AlNbTc2 (Fm-3m); r²SCAN; magnetic moment 0.0 μB/atom
AlLi3P2 (I-42d), non-spin-polarized; PBE; density 1.87 g/cm³; cohesive energy 3.29 eV/atom [expt.: AlLi3P2 (orthorhombic): density 1.9 g/cm³]
InLaO4Sr (C2/m); r²SCAN; density 6.23 g/cm³; energy above competing phases 44 meV/atom; cohesive energy 5.60 eV/atom
(CH5N)(C2N2S3) (P1); r2SCAN+D4; magnetic moment 0.0 μB/atom
LuZrNi2P2 (P63/mmc); r²SCAN; formation energy -1.3 eV/atom
F7Ni2 (Imma); r2SCAN+U; largest atomic moment 1.27 μB; magnetisation 0.11 T; size of the spin polarisation at Fermi level 100 %
defect chalcopyrite zinc indium telluride; r²SCAN; calculated band gap 1.4 eV [expt.: band gap 1.4 eV (indirect, photoconductivity)]
Mo2Na3O13W2 (I4/mmm); PBEsol; formation energy -2.1 eV/atom
CdKMn2O8 (R-3); r²SCAN; formation energy -1.4 eV/atom
I3RbYb (Pnma); r²SCAN; magnetic moment 0.0 μB/atom
Hg2IO (P2/m); r2SCAN+D4; formation energy -0.4 eV/atom
Br2CCd2N2 (C2/m); r²SCAN; shear modulus 10 GPa; Young's modulus 26 GPa
CsF6RbSr2 (R3); r²SCAN; density 3.72 g/cm³; energy above competing phases 68 meV/atom; cohesive energy 4.65 eV/atom
BaFe2O4 (barium monoferrite) (C2/c); r²SCAN; density 4.76 g/cm³; cohesive energy 5.34 eV/atom [expt.: BaFe2O4 (hexagonal, P63/mmc): density 4.78 g/cm³ (298 K, X-ray)]
S4Sn (P1); r2SCAN+rVV10; magnetic moment 0.0 μB/atom
F12Li4Ni3 (R-3); r²SCAN; volume 10 Å³/atom
Ag2Ga3Cl13 (Cm); r2SCAN+D4; density 2.91 g/cm³
half-Heusler LiMgP; r2SCANh; calculated band gap 2.4 eV [expt.: optical gap 2.43 eV (taken as a direct gap, at an unstated temperature)]
wurtzite-derived N4WZn3; r²SCAN; formation energy -0.4 eV/atom
RbClO3 (rubidium chlorate) (I-43m); PBE; volume 21 Å³/atom [expt.: RbClO3 (R3m): volume 17.51 Å³/atom (diffraction)]
Ca2RhNbO6 (P21/m), start: r²SCAN; GW (G0W0 from r2SCAN); calculated band gap 1.7 eV
Fe3Nb2W2 (P6/mmm); r²SCAN; density 11.79 g/cm³; energy above competing phases 71 meV/atom; cohesive energy 6.08 eV/atom; states at Fermi level 0.75 per eV per atom
Lu2S4Sn (Fd-3m); r²SCAN; density 5.40 g/cm³; energy above competing phases 76 meV/atom; cohesive energy 5.12 eV/atom
AlGeS (R-3m), start: HSE06; G0W0 from HSE06; least direct gap by G0W0 from HSE06 1.66 eV; excess of the least direct gap over the band gap by G0W0 from HSE06 0.17 eV